{"compound": "trigonal HfSn4S8Se2", "space_group": "P3m1, no. 156", "method": "PBE+D3(BJ)", "mean electron effective mass [electron masses]": 0.49}
{"compound": "tetragonal tantalum dioxide", "space_group": "I41/amd, no. 141", "system": "pressure: 6 GPa", "method": "WC", "remark": "doubtful: it includes the strain energy of another functional's geometry", "enthalpy relative to the rutile structure [meV/atom]": 1.950}
{"compound": "Ag3Cu3Sn2", "space_group": "Pm", "method": "DFT (LDA)", "density of states within about 0.2 eV of the Fermi level [states/eV per atom]": 0.242}
{"compound": "monoclinic Sn4Ge4SeTe7", "space_group": "Cm, no. 8", "system": "biaxially strained by -2.25% in the (100) plane", "method": "DFT (r2SCAN)", "calculated smallest direct gap [eV]": 0.387}
{"compound": "W4S3Se5", "space_group": "P3m1", "system": "+2% biaxial strain in the (0001) plane", "method": "r2SCAN+D3(BJ)", "volume [Å³ per atom]": 20}
{"compound": "tetragonal MgMnSe2", "space_group": "P-4m2, no. 115", "system": "pressure: 0.5 GPa", "method": "DFT-PBE", "volume [Å³ per atom]": 25}
{"compound": "Bi2Te3", "space_group": "R-3m", "system": "+2% biaxial strain in the (0001) plane", "method": "PBE+D3(BJ)", "energy relative to the unstrained cell [meV/atom]": 4.825, "mean in-plane stress, positive in tension [GPa]": 1.190}
{"compound": "rock-salt silver chloride", "space_group": "Fm-3m, no. 225", "system": "uniaxial strain ∥ [001]: +1.5%", "experimental value": "unstrained AgCl (Fm-3m): volume 21.33 Å³/atom (diffraction)", "method": "DFT (r2SCAN)", "volume [Å³ per atom]": 21}
{"compound": "luzonite-type In3GaAs4", "space_group": "P-43m", "method": "PET-OMat-S (machine-learned potential)", "bulk modulus [GPa]": 51}
{"compound": "TaAs", "space_group": "I41md", "experimental value": "highest zone-centre phonon 261 cm⁻¹ (at room temperature, by polarised Raman scattering, on a single crystal)", "method": "SevenNet-0+D3(BJ) (machine-learned potential)", "remark": "without LO-TO splitting", "highest zone-center phonon frequency [cm⁻¹]": 228}
{"compound": "LaBiAl2O6", "space_group": "P-3m1", "method": "MACE-MPA-0 (machine-learned potential)", "volume [Å³ per atom]": 13}
{"compound": "cubic perovskite yttrium orthoaluminate", "space_group": "Pm-3m, no. 221", "experimental value": "YAlO3 (perovskite, Pnma): formation enthalpy -1813.4 kJ/mol (298 K)", "method": "PBEsol+D3(BJ)-ATM", "formation energy [eV per atom]": -3.4}